Calculated properties

AlB2-type chromium diboride
functional: GGA-PBEsol
DOS near EF (about ±0.4 eV): 0.744 states/eV per atom
spin polarisation near the Fermi level: 44.09 %
maximum site-projected spin moment: 0.607 μB
measured: ordered moment 0.5 μB (hexagonal C32 (AlB2-type), single crystal, for Cr, neutron scattering)

Heusler LiNi2Ge (#225), Co substitutional on Ni (Co_Ni), 1 out of 16
functional: GGA-PBEsol
DOS near EF (about ±0.4 eV): 0.585 states/eV per atom

Nb3AlC2N2 (P3m1)
functional: SCAN
DOS near EF (about ±0.4 eV): 0.456 states/eV per atom

TcCl3 (C2/m), neutral Cl interstitial, 32-atom cell
functional: rev-vdW-DF2
DOS near EF (about ±0.4 eV): 0.663 states/eV per atom

monoclinic Pt7Ni5 (#10), neutral Ni-on-Pt antisite (Ni_Pt) (next to 7 Ni and 5 Pt), 24 atoms per supercell
functional: r2SCAN meta-GGA
DOS near EF (about ±0.4 eV): 1.006 states/eV per atom
spin polarisation near the Fermi level: -51.44 %
net spin magnetization integrated over the cell: 14.27 μB
maximum site-projected spin moment: 1.035 μB

Ba2NiCu (R3m)
functional: HSE06 hybrid DFT
DOS near EF (about ±0.4 eV): 0.632 states/eV per atom

Nb5S2 (P-1), neutral Nb vacancy (4-fold site), 28-atom cell
functional: GGA-PBEsol
DOS near EF (about ±0.4 eV): 0.729 states/eV per atom

hexagonal ScZn2 (#189), Ti substitutional on Sc (Ti_Sc), 1 out of 9
functional: HSE06 hybrid DFT
DOS near EF (about ±0.4 eV): 0.377 states/eV per atom